Calculated properties

| crystal | symmetry | case | theory | result | experiment |
|---|---|---|---|---|---|
| Ho6BiO12 | R-3 | - | Meep, on r2SCAN | ER of the wire-grid polarizer (WGP) at 193 nm 8.2 dB; pass-axis transmittance of the wire grid at 193 nm 52 % | - |
| Hf4MoIr3(101) surface | I4/mmm | - | r²SCAN | surface energy γ 2.4 J m-2 | - |
| Hf2N(210) surface | P42/mnm | - | r²SCAN | surface energy γ 2.2 J m-2 | - |
| Nd5GeSe4(310) surface | I4/m | - | r²SCAN | surface energy γ 0.6 J m-2 | - |
| Mn6FeCo | P4/mmm | - | r²SCAN | magnetization M 1.1 μB/atom | - |
| PtSiSb | Pbca | - | Boltzmann equation in r2SCAN | off-diagonal share of the lattice thermal conductivity at room temperature from r2SCAN Boltzmann transport 0.60 %; ratio of maximum to minimum directional lattice thermal conductivity at room temperature from the Boltzmann transport equation with the r2SCAN functional 1.73; κ_lat along the lowest-conductivity axis (T = 300 K, BTE, r²SCAN) 11.51 W/(m K); mean relative phonon linewidth at room temperature (r2SCAN) 0.5 %; BTE-calculated mean phonon thermal conductivity κ_ph at room temperature using the r²SCAN functional 15.43 W/(m K) | - |
| LuGaO3 | P63cm | temperature: 300, mass of: Ga, mass: 114.8 | Boltzmann equation in the hybrid HSE06, with Ga's mass set to 114.8 | average lattice thermal conductivity at room temperature from the Boltzmann transport equation (HSE06, mass of one element changed) 13.19 W/(m K); phonon thermal conductivity κ_ph in the best heat-conducting direction at room temperature from HSE06 Boltzmann transport, with the mass of one atomic species altered 15.44 W/(m K); phonon thermal conductivity κ_ph in the lowest-κ direction at room temperature, from the Boltzmann equation with the HSE06 hybrid functional and a modified mass for one element 12.06 W/(m K); κ_ph along the most conductive direction divided by κ_ph along the least conductive at room temperature (Peierls–Boltzmann equation, HSE06, one element's mass artificially changed) 1.28; HSE06-BTE mean phonon thermal conductivity κ_ph at room temperature with no isotope disorder and the mass of one element substituted 13.40 W/(m K); HSE06-BTE average phonon linewidth normalized by frequency at room temperature with mass substitution on one element 2.20 % | - |
| BaPt2SnBi | P21/m | - | r²SCAN | median-to-maximum ratio of the plasma frequencies along the three principal axes 0.90; α_sol (flat surface) 42 %; daylight transmittance at a film thickness of 10 nm 35 %; localised surface plasmon Q factor (−ε_1/ε_2) for 633 nm light 0.28; reflectance R at λ = 633 nm 57 %; reflectance difference between polarizations at 633 nm 13 points | - |
| As2Se5 | Fdd2 | - | r²SCAN | magnetization M 0.0 μB/atom | - |
| TmZnSn2 | P4/nmm | - | r²SCAN | hyperbolic bandwidth 0.00 eV; chroma 3; lightness L* 80; a* (redness/greenness) -1; colour coordinate b* -3; smallest eigenvalue of the plasma frequency tensor 4.24 eV | - |
| Sr3B2N4 | Pm-3m | - | r2SCAN+rVV10 | calculated band gap E_g 2.4 eV | - |
| CuIn2AsTe2 | I-4m2 | - | HSE06 | calculated lowest direct bandgap 0.57 eV | - |
| ordered Hf0.875Zr0.125O2(101) surface | I-4m2 | - | r2SCAN+rVV10 | surface energy γ 1.6 J m-2 | - |
| SrO | Pm-3m | - | PBE0 | volume per atom 15 Å3/atom | SrO (Fm-3m): volume = 17.19 Å³/atom (298 K, diffraction) |
| MnCuZnGa | Pmmm | - | r²SCAN | magnetization M 0.0 μB/atom | - |
| Mn5O8 | C2/m | - | r2SCAN+rVV10 | shear modulus of elasticity 61 GPa; Young's modulus 162 GPa | - |
| BaSrMgP2 | Cmc21 | - | r2SCAN+rVV10 | shear modulus of elasticity 25 GPa; Young's modulus 63 GPa | - |
| Cu2GaSn | Fm-3m | - | r²SCAN | magnetization M 0.0 μB/atom | - |
| Hg3BeSe4 | I-42m | (102) surface | r2SCAN+rVV10 | surface energy γ 0.4 J m-2 | - |
| Sc2VO5 | P1 | - | r²SCAN | shear modulus of elasticity 78 GPa; Young's modulus 204 GPa | - |
| Zr3S4 | Cmmm | - | r²SCAN | ρ_calc 4.84 g/cc; energy relative to competing phases 54 meV per atom; cohesion energy 5.94 eV/atom; density of states at the Fermi energy 0.48 per eV per atom | - |
| double perovskite Sr2NdBiO6(001) surface | - | - | r²SCAN | surface energy γ 1.0 J m-2 | - |
| GePN3 | Cc | - | r2SCAN with independent particles and HSE06's gap, where absorption reaches 1 per μm | optical absorption edge taken at α = 1 μm⁻¹ 5.31 eV | - |
| Tb2Rh2Ge | C2/c | - | r²SCAN | ΔH_f -1.0 eV/atom | - |